First-principles data

formula & symmetry & functional & result & experimental value \\
\hline
tetragonal Al2Co3Zr & No. 123 & DFT (PBEsol) & mass density 7.051 g cm⁻³; mean nearest-neighbor separation 2.502 Å; lattice parameter a 2.863 Å; cell parameter along the c axis 9.250 Å; mean distance d_avg of the 8 nearest atoms from the Zr site 2.712 Å & - \\
double perovskite OsNiBa2O6 & - & DFT (PBEsol) & mass density 8.112 g cm⁻³; mean nearest-neighbor separation 2.127 Å; lattice parameter a 7.976 Å; mean distance d_avg of the 4 nearest atoms from the Ni site 2.048 Å & a = 8.03 Å (4 K, neutron powder diffraction) \\
trigonal Ag2C2N2TeSe & No. 156 & r2SCAN meta-GGA & mass density 3.574 g cm⁻³; mean nearest-neighbor separation 1.624 Å; lattice parameter a 4.621 Å; cell parameter along the c axis 23.84 Å; avg. 1NN shell distance (Ag site) 2.239 Å & - \\
orthorhombic Au & No. 63 & r2SCAN meta-GGA & mass density 18.58 g cm⁻³; cell parameter along the c axis 4.845 Å & Au (Fm-3m): density = 19.3 g/cm³ (pure) \\